Calculated properties

* Nd2CoPtO6 in No. 14: r²SCAN+U volume 12.3 Å³/atom
* Sm2Pt2O7 in No. 227: r²SCAN volume 12.6 Å³/atom
* Ti5Sn2 in No. 166: r²SCAN volume 18.5 Å³/atom
* C5A3 (pentacalcium trialuminate): HSE06 volume 12.8 Å³/atom; vs expt.: volume = 12.70 Å³/atom (diffraction)